Simulation summary

compound & symmetry & case & method & result & experimental value \\
\hline
rhombohedral B5P3AsSb & R3m & - & r2SCAN & a-axis lattice constant 3.349 Å; lattice parameter c 41.12 Å; ρ_calc 4.286 g/cm^3; mean nearest-neighbour (NN) spacing 1.998 Å & - \\
3R-LaCuO2 & - & +1% uniaxial strain along [11-20] & HSE06 & a-axis lattice constant 3.836 Å; lattice parameter c 16.99 Å; ρ_calc 5.359 g/cm^3; mean nearest-neighbour (NN) spacing 1.965 Å; minimum distance from La to its nearest neighbors 2.438 Å; distance from La to its farthest first-shell neighbor 2.451 Å & unstrained LaCuO2 (delafossite, R-3m): a = 3.833, c = 17.092 Å \\
tetragonal GaAlN2 & P4/mmm & at 6 GPa & r2SCAN & a-axis lattice constant 2.903 Å; lattice parameter c 4.110 Å; ρ_calc 5.979 g/cm^3; mean nearest-neighbour (NN) spacing 2.053 Å; minimum distance from N to its nearest neighbors 2.053 Å; distance from N to its farthest first-shell neighbor 2.055 Å & - \\
TaNbW2Mo8 & P-1 & +1.2% biaxial strain in the (100) plane & r2SCAN & a-axis lattice constant 5.244 Å; b 6.426 Å; lattice parameter c 7.014 Å; ρ_calc 12.01 g/cm^3; mean nearest-neighbour (NN) spacing 2.729 Å; minimum distance from Ta to its nearest neighbors 2.754 Å & - \\
hexagonal Ti2CSi & P63/mmc & +1% biaxial strain in the (0001) plane & r2SCAN & a-axis lattice constant 3.078 Å; lattice parameter c 12.71 Å; ρ_calc 4.325 g/cm^3; mean nearest-neighbour (NN) spacing 2.265 Å; minimum distance from Si to its nearest neighbors 2.684 Å; distance from Si to its farthest first-shell neighbor 2.684 Å & unstrained Ti2CSi (P63/mmc): a = 3.047, c = 12.804 Å (powder XRD) \\
cubic Ti3NbN4 & Pm-3m & - & PBEsol & a-axis lattice constant 4.257 Å; ρ_calc 6.296 g/cm^3; mean nearest-neighbour (NN) spacing 2.129 Å & - \\
2H-tungsten disulphide & P63/mmc & at 6 GPa & r2SCAN+D3(BJ) & a-axis lattice constant 3.125 Å; lattice parameter c 11.72 Å; ρ_calc 8.310 g/cm^3; mean nearest-neighbour (NN) spacing 2.388 Å; minimum distance from W to its nearest neighbors 2.388 Å; distance from W to its farthest first-shell neighbor 2.388 Å & WS2 (2H, P63/mmc) at ambient pressure: a = 3.153, c = 12.323 Å (X-ray diffraction); WS2 (hexagonal, P63/mmc) at ambient pressure: density = 7.6 g/cm³ (298 K) \\
monoclinic Hf2ZrIr6Pt3 & C2/m & +1.5% biaxial strain in the (001) plane & r2SCAN & a-axis lattice constant 9.790 Å; b 5.724 Å; lattice parameter c 6.810 Å; ρ_calc 19.03 g/cm^3; mean nearest-neighbour (NN) spacing 2.789 Å; minimum distance from Zr to its nearest neighbors 2.799 Å & - \\
orthorhombic CdZn3Se3Te & Pmm2 & - & HSE06 & a-axis lattice constant 4.183 Å; b 4.184 Å; lattice parameter c 11.88 Å; ρ_calc 5.377 g/cm^3; mean nearest-neighbour (NN) spacing 2.531 Å; minimum distance from Cd to its nearest neighbors 2.645 Å & - \\
trigonal PtNiSi & P3m1 & +2.4% uniaxial strain along [1-100] & r2SCAN & a-axis lattice constant 3.917 Å; lattice parameter c 6.203 Å; ρ_calc 11.54 g/cm^3; mean nearest-neighbour (NN) spacing 2.317 Å; minimum distance from Pt to its nearest neighbors 2.381 Å; distance from Pt to its farthest first-shell neighbor 2.837 Å & - \\
In2AsSb & I-42d & - & r2SCAN & a-axis lattice constant 6.338 Å; lattice parameter c 12.63 Å; ρ_calc 5.582 g/cm^3; mean nearest-neighbour (NN) spacing 2.702 Å; average distance between As and its 4 nearest neighbours 2.661 Å & - \\
monoclinic NaY2AgSe4 & P2/m & at 1 GPa & r2SCAN & a-axis lattice constant 7.078 Å; b 4.112 Å; lattice parameter c 7.113 Å; ρ_calc 5.326 g/cm^3; mean nearest-neighbour (NN) spacing 2.874 Å; minimum distance from Ag to its nearest neighbors 2.921 Å & - \\
HfZrTiS6 & Cm & - & r2SCAN+D3(BJ) & a-axis lattice constant 13.17 Å; b 3.577 Å; lattice parameter c 8.494 Å; ρ_calc 4.387 g/cm^3; mean nearest-neighbour (NN) spacing 2.480 Å; angle β between the conventional lattice vectors a and c 105.3 ° & - \\
Mo2Cr3Fe & R-3m & - & r2SCAN & a-axis lattice constant 4.693 Å; lattice parameter c 11.88 Å; ρ_calc 8.876 g/cm^3; mean nearest-neighbour (NN) spacing 2.492 Å; minimum distance from Cr to its nearest neighbors 2.347 Å; distance from Cr to its farthest first-shell neighbor 2.399 Å & - \\
monoclinic Ta2Nb7 & C2/m & -2% biaxial strain in the (100) plane & r2SCAN & a-axis lattice constant 13.99 Å; b 4.575 Å; lattice parameter c 5.378 Å; ρ_calc 10.47 g/cm^3; mean nearest-neighbour (NN) spacing 2.805 Å; minimum distance from Nb to its nearest neighbors 2.797 Å & - \\
monoclinic YScIn2N4 & C2/m & - & r2SCAN & a-axis lattice constant 10.77 Å; b 3.336 Å; lattice parameter c 5.799 Å; ρ_calc 6.797 g/cm^3; mean nearest-neighbour (NN) spacing 2.303 Å; angle β between the conventional lattice vectors a and c 100.2 ° & - \\
trigonal AlB2P3 & P3m1 & at 10 GPa & PBEsol & a-axis lattice constant 3.255 Å; lattice parameter c 17.15 Å; ρ_calc 2.988 g/cm^3; mean nearest-neighbour (NN) spacing 1.989 Å; minimum distance from B to its nearest neighbors 1.924 Å; distance from B to its farthest first-shell neighbor 1.979 Å & - \\
cubic ZrAgZn2 & Fm-3m & - & r2SCAN & a-axis lattice constant 6.426 Å; ρ_calc 8.255 g/cm^3; mean nearest-neighbour (NN) spacing 2.783 Å & - \\
trigonal Sc3Te2Se & P-3m1 & -3% uniaxial strain along [0001] & r2SCAN & a-axis lattice constant 4.098 Å; lattice parameter c 9.713 Å; ρ_calc 5.514 g/cm^3; mean nearest-neighbour (NN) spacing 2.817 Å; minimum distance from Se to its nearest neighbors 2.716 Å; distance from Se to its farthest first-shell neighbor 2.716 Å & - \\
ZrO2 & P42/nmc & at 10 GPa & r2SCAN & a-axis lattice constant 3.559 Å; lattice parameter c 5.108 Å; ρ_calc 6.326 g/cm^3; mean nearest-neighbour (NN) spacing 2.074 Å; minimum distance from O to its nearest neighbors 2.074 Å; distance from O to its farthest first-shell neighbor 2.074 Å & ZrO2 (tetragonal, P42/nmc) at ambient pressure: a = 5.11 Å (face-centred fluorite-type cell), density = 6.1 g/cm³ (theoretical density) \\
alpha-bismuth(III) telluride & - & - & r2SCAN+D3(BJ) & a-axis lattice constant 4.393 Å; lattice parameter c 31.37 Å; ρ_calc 7.607 g/cm^3; mean nearest-neighbour (NN) spacing 3.098 Å; minimum distance from Bi to its nearest neighbors 3.059 Å; distance from Bi to its farthest first-shell neighbor 3.255 Å & a = 4.38, c = 30.6 Å (tellurobismuthite, natural mineral, trace Se, X-ray powder diffraction), density = 7.859 g/cm³ (hexagonal, 298 K) \\
monoclinic K2Tl3InBr6 & C2 & - & r2SCAN & a-axis lattice constant 8.132 Å; b 14.17 Å; lattice parameter c 8.133 Å; ρ_calc 4.834 g/cm^3; mean nearest-neighbour (NN) spacing 3.301 Å; angle β between the conventional lattice vectors a and c 109.5 ° & - \\
Nb4Pd & C2/m & - & r2SCAN & a-axis lattice constant 13.40 Å; b 4.707 Å; lattice parameter c 2.757 Å; ρ_calc 9.191 g/cm^3; mean nearest-neighbour (NN) spacing 2.743 Å; angle β between the conventional lattice vectors a and c 96.83 ° & - \\
WPt2Ni & P4/mmm & - & r2SCAN & a-axis lattice constant 3.837 Å; lattice parameter c 3.878 Å; ρ_calc 18.40 g/cm^3; mean nearest-neighbour (NN) spacing 2.714 Å; average distance between Pt and its 12 nearest neighbours 2.723 Å & - \\
orthorhombic K2NaLiZn2Se4 & C222 & - & HSE06 & a-axis lattice constant 5.982 Å; b 13.97 Å; lattice parameter c 5.983 Å; ρ_calc 3.685 g/cm^3; mean nearest-neighbour (NN) spacing 2.734 Å & - \\
monoclinic Sc2GaS & C2/m & - & r2SCAN & a-axis lattice constant 6.205 Å; b 3.582 Å; lattice parameter c 7.203 Å; ρ_calc 4.152 g/cm^3; mean nearest-neighbour (NN) spacing 2.645 Å; average distance between Ga and its 6 nearest neighbours 2.796 Å & - \\
Al3P2As & I-4m2 & -0.5% biaxial strain in the (110) plane & PBEsol & a-axis lattice constant 3.919 Å; lattice parameter c 16.53 Å; ρ_calc 2.851 g/cm^3; mean nearest-neighbour (NN) spacing 2.385 Å; minimum distance from Al to its nearest neighbors 2.375 Å; distance from Al to its farthest first-shell neighbor 2.434 Å & - \\
orthorhombic Cu2SiO3 & Cmc21 & +0.8% biaxial strain in the (100) plane & rVV10 & a-axis lattice constant 9.264 Å; b 6.451 Å; lattice parameter c 5.363 Å; ρ_calc 4.211 g/cm^3; mean nearest-neighbour (NN) spacing 1.733 Å; minimum distance from Cu to its nearest neighbors 1.906 Å & - \\
tetragonal GdIr2Si2 & I4/mmm & -2% biaxial strain in the (001) plane & PBEsol & a-axis lattice constant 3.963 Å; lattice parameter c 10.10 Å; ρ_calc 12.52 g/cm^3; mean nearest-neighbour (NN) spacing 2.510 Å; minimum distance from Si to its nearest neighbors 2.373 Å; distance from Si to its farthest first-shell neighbor 2.438 Å & unstrained GdIr2Si2 (I4/mmm): a = 4.06, c = 9.93 Å (X-ray diffraction) \\
tetragonal KNa2BP2 & I4/mmm & - & PBEsol & a-axis lattice constant 4.820 Å; lattice parameter c 13.14 Å; ρ_calc 1.717 g/cm^3; mean nearest-neighbour (NN) spacing 2.402 Å & - \\
Tl2In3P3S3 & Pm & - & HSE06 & a-axis lattice constant 5.899 Å; b 4.139 Å; lattice parameter c 12.40 Å; ρ_calc 5.170 g/cm^3; mean nearest-neighbour (NN) spacing 2.499 Å; angle β between the conventional lattice vectors a and c 90.35 ° & - \\
B7N5P2 & I-4m2 & - & r2SCAN & a-axis lattice constant 2.750 Å; lattice parameter c 27.37 Å; ρ_calc 3.333 g/cm^3; mean nearest-neighbour (NN) spacing 1.659 Å; minimum distance from N to its nearest neighbors 1.625 Å; distance from N to its farthest first-shell neighbor 1.628 Å & - \\